Formula & Space group & System & Theory & Remark & Result & experimental value \\
\hline
1T-titanium(IV) sulfide & - & neutral Ti interstitial, under +1.5% of biaxial strain in the (0001) plane, 27-atom cell & GFN1-xTB (tight binding) & - & density of states within about 0.4 eV of the Fermi energy 0.911 states/eV per atom & - \\
monoclinic TaNb2N3(010) surface & No. 8 & 7.3 Å film & DFT-PBEsol & - & surface energy σ 3.3 J m⁻² & - \\
zinc blende aluminium arsenide & No. 216 & Eu-on-Al substitution, 1 in 27 & DFT (r2SCAN) & doubtful & net μ_spin per cell 7.017 μB; largest local magnetic moment (spin contribution) 6.533 μB & - \\
tetragonal perovskite lead titanium oxide & - & Zr-on-Ti substitution, 1 in 6 & DFT-PBE & - & substitutional energy -0.6 eV & - \\
InGaO3 II & - & neutral In-on-Ga antisite defect, 30-atom cell & DFT-PBEsol & - & average nearest-neighbor outward relaxation at the defect site 0.134 Å; largest atomic shift in the host crystal 0.148 Å & - \\
rock salt vanadium monocarbide & - & neutral N interstitial, 32-atom cell & DFT (LDA) & - & density of states within about 0.4 eV of the Fermi energy 0.470 states/eV per atom & - \\
monoclinic TiV7Al4C4 & No. 6 & - & PET-MAD-S 1.6 (machine-learned potential) & - & G_VRH 130.8 GPa; polycrystalline Young's modulus (Hill) 309.2 GPa; Hill-averaged Poisson ratio 0.182 & - \\
Fe7Co5Pt2 & Cmmm & - & DFT-PBEsol & - & density of states within about 0.4 eV of the Fermi energy 0.760 states/eV per atom; spin polarization near the Fermi level -56.05 %; largest local magnetic moment (spin contribution) 2.941 μB & - \\
rhombohedral Ni3SO6 & No. 146 & neutral Ni vacancy (site 1 of 3), 40-atom cell, from the pure elements & DFT-PBE & - & energy of formation 1.2 eV & - \\
trigonal PbGe3(11-20) surface & No. 156 & 10.5 Å film & DFT (r2SCAN) & - & workfunction 4.5 eV & - \\
YScInN3 & Imm2 & neutral Sc vacancy, 30-atom cell, from the pure elements & SevenNet-0 (machine-learned potential) & - & energy of formation 6.2 eV & - \\
chalcopyrite copper gallium disulfide & No. 122 & - & DFT-PBE & - & atomic volume 19 A^3/atom & volume 18.75 Å³/atom (diffraction) \\